According to r2SCAN, trisodium phosphate [P2₁/m, No. 11] has a static dielectric constant κ of 5.7.
According to r2SCAN+rVV10, PbCl2 [P-3m1] has a static dielectric constant κ of 19.9. When PbCl2 (Pnma) is measured, the static permittivity is 33.5 (273 K, 0.5-3 MHz).
At the r2SCAN+rVV10 level, SiB₂O₅ [R32, No. 155] shows a static dielectric constant κ of 3.2.
At the r2SCAN+rVV10 level, bismuth telluroiodide [F4̄3m, No. 216] shows a static dielectric constant κ of 21.2.
At the r2SCAN level, Sm₃SbO₇ [Amm2, No. 38] shows a static dielectric constant κ of 20.4.
According to HSE06, Li2TiO3 [Imm2] has a static dielectric constant κ of 43.1. In experiments on Li2TiO3 (C2/c), the static permittivity is 22 (ceramic, microwave frequency).
At the r2SCAN+rVV10 level, scandium oxyiodide [C2/m, No. 12] shows a static dielectric constant κ of 16.1.
According to r2SCAN+rVV10, Na2Ba2UO2S4 [P-1] has a static dielectric constant κ of 12.7.
According to r2SCAN, V2O5 [Pna21] has a static dielectric constant κ of 31.3. In experiments on V2O5 (Pmmn), the static permittivity is 13.84.
At the r2SCAN level, ScLiTe₂ [I4₁/amd, No. 141] shows a static dielectric constant κ of 29.1.
At the r2SCAN+rVV10 level, tungsten oxytetrabromide [I4, No. 79] shows a static dielectric constant κ of 9.0.
According to r2SCAN+rVV10, Zn₂NH₂F₃ [Pc, No. 7] has a static dielectric constant κ of 7.1.
At the r2SCAN+rVV10 level, cesium tribromide [Pnma, No. 62] shows a static dielectric constant κ of 6.4.
At the r2SCAN+rVV10 level, CsSeCN [P4/nmm] shows a static dielectric constant κ of 5.2.
According to r2SCAN+D4, LiTe₂Cl₃ [C2/m, No. 12] has a static dielectric constant κ of 44.9.
At the r2SCAN+rVV10 level, NiSi5P4 [I-4] shows a static dielectric constant κ of 17.7.
According to HSE06, hydrogen peroxide [P4₁2₁2, No. 92] has a static dielectric constant κ of 3.4.
According to HSE06, ThCaAs₂ [R3̄m, No. 166] has a static dielectric constant κ of 26.9.
At the r2SCAN level, alumina [Pna2₁, No. 33] shows a static dielectric constant κ of 11.3. Experiment gives Al2O3 (phase not stated) a static permittivity of 9.7 (ceramic, at 1 MHz).
At the HSE06 level, MoZrLi₂O₆ [R3, No. 146] shows a static dielectric constant κ of 31.3.
According to r2SCAN, BiNdO₄ [C2/c, No. 15] has a static dielectric constant κ of 17.7.
According to r2SCAN+rVV10, Te3SeO8 [P21] has a static dielectric constant κ of 21.8.
At the r2SCAN level, Rb₂CdC₂O₆ [R3̄m, No. 166] shows a static dielectric constant κ of 7.3.
According to r2SCAN+rVV10, beta-boron oxide [Cmc2₁, No. 36] has a static dielectric constant κ of 6.2. When B2O3 (amorphous) is measured, the static permittivity is 3.2 (trace sodium oxide impurity).
At the r2SCAN+rVV10 level, SrLiP [P6̄m2, No. 187] shows a static dielectric constant κ of 17.3.
At the r2SCAN level, Tl2PdCl4 [P4/mmm] shows a static dielectric constant κ of 11.4.
According to r2SCAN+rVV10, lithium trifluoroberyllate [R3c, No. 161] has a static dielectric constant κ of 3.2.
At the r2SCAN+rVV10 level, thallium bismuth sulfide [R3̄m, No. 166] shows a static dielectric constant κ of 85.1.
At the r2SCAN level, CrVO4-type gallium phosphate shows a static dielectric constant κ of 9.9. Experiment gives GaPO4 (P3121) a static permittivity of 6.2 (single crystal, in the basal plane, 293 K, dielectric measurement at 50 kHz).
At the r2SCAN level, barium perrhenate [R3̄, No. 148] shows a static dielectric constant κ of 4.4.
At the HSE06 level, tribarium tungstate [P2₁/c, No. 14] shows a static dielectric constant κ of 30.2.
At the r2SCAN level, lithium orthoniobate [P4̄3m, No. 215] shows a static dielectric constant κ of 6.3. In the lab, Li3NbO4 (I-43m) shows a static permittivity of 15.8 (polycrystal, microwave dielectric measurement).